DFT results

When Cs2NbCl4I2 [I4/mmm, #139] is calculated with DFT (PBEsol), the atomic volume is 33.7 Å3/atom.
We ran MACE-MPA-0 (machine-learned potential) on Au4Ni [I4/mmm] and found that its atomic volume is 16.6 Å3/atom.
When BaPt [P63/mmc, #194] is calculated with HISS, the atomic volume is 30.5 Å3/atom. Measurements on it find a volume of 30.01 Å³/atom (293 K, diffraction).
We ran DFT (r2SCAN) on ZrW2NbC4 [C2/m, #12] (biaxial ε∥ = +1.6%, (001) plane) and found that its atomic volume is 11.4 Å3/atom.
We ran MACE-MPA-0+D3(BJ) (machine-learned potential) on Bi4Ti3O12 [I4/mmm] and found that its atomic volume is 12.6 Å3/atom. When Bi4Ti3O12 (Fmmm) is measured, the volume is 12.97 Å³/atom (diffraction).
We ran DFT (PBEsol) on Zr4Ir4Si3Ge [Pm, #6] (-4.5% [100] uniaxial strain) and found that its atomic volume is 15.7 Å3/atom.
When Ba3CaO4 [Cmmm, #65] is calculated with hybrid DFT (HSE06), the atomic volume is 19.3 Å3/atom.
We ran DFT (PBEsol) on GdPtAl4Ge2 [R-3m, #166] and found that its atomic volume is 19.3 Å3/atom.
When C15H7Cl2N4O2 [P21/c, #14] (P = 2 GPa) is calculated with r²SCAN+D3(BJ), the atomic volume is 10.4 Å3/atom. Experimentally, C15H7Cl2N4O2 (P21/c) at ambient pressure has a volume of 11.85 Å³/atom (293 K, diffraction).
We ran DFT (PBEsol) on In3AlSb4 [P2/m] and found that its atomic volume is 26.5 Å3/atom.
When Mo2AlN [P63/mmc, #194] (biaxial ε∥ = -1%, (11-20) plane) is calculated with DFT (r2SCAN), the atomic volume is 12.7 Å3/atom.
We ran DFT (PBEsol) on NaAlSi [P4/nmm, #129] and found that its atomic volume is 20.5 Å3/atom. Measurements on it find a volume of 21.03 Å³/atom (diffraction).
When WRu4NiAl2 [R-3m, #166] (biaxial ε∥ = +2.4%, (10-10) plane) is calculated with PET-OMAD-S (machine-learned potential), the atomic volume is 13.7 Å3/atom.
When BaPdAgGa [R3m, #160] is calculated with DFT (r2SCAN), the atomic volume is 25.1 Å3/atom.
We ran PET-OMAD-S (machine-learned potential) on CoIr3 [Pm-3m, #221] and found that its atomic volume is 13.1 Å3/atom.
We ran PET-OMat-S+D3(BJ) (machine-learned potential) on alpha-zinc phosphide (-2.4% [001] uniaxial strain) and found that its atomic volume is 17.8 Å3/atom. As measured, unstrained Zn3P2 (P42/nmc) has a volume of 18.59 Å³/atom (diffraction).
We ran DFT (PBEsol) on Ta2W3Nb2 [R-3m, #166] and found that its atomic volume is 16.6 Å3/atom.
We ran DFT (PBEsol) on Mn2FePtNi8 [Cm, #8] (biaxial ε∥ = +1.6%, (100) plane) and found that its atomic volume is 11.5 Å3/atom.
When Ga8P7As [Fmm2, #42] is calculated with MACE-MPA-0+D3(BJ) (machine-learned potential), the atomic volume is 20.5 Å3/atom.
We ran SevenNet-l3i5 (machine-learned potential) on K2Sb2SSe3 [P1] (at 2 GPa) and found that its atomic volume is 30.0 Å3/atom.
When Cd6HfO8 [Fm-3m, #225] (P = 2 GPa) is calculated with hybrid DFT (HSE06), the atomic volume is 13.7 Å3/atom.
When WNi7 [P-6m2, #187] is calculated with PET-OMat-S (machine-learned potential), the atomic volume is 11.3 Å3/atom.
We ran HISS+SOC on TiTa [Pmmn, #59] and found that its atomic volume is 17.7 Å3/atom.
We ran PET-OMat-S (machine-learned potential) on Hg2SSe [R3m, #160] (R3m-ordered, unlike-pair fraction 25%) and found that its atomic volume is 28.9 Å3/atom.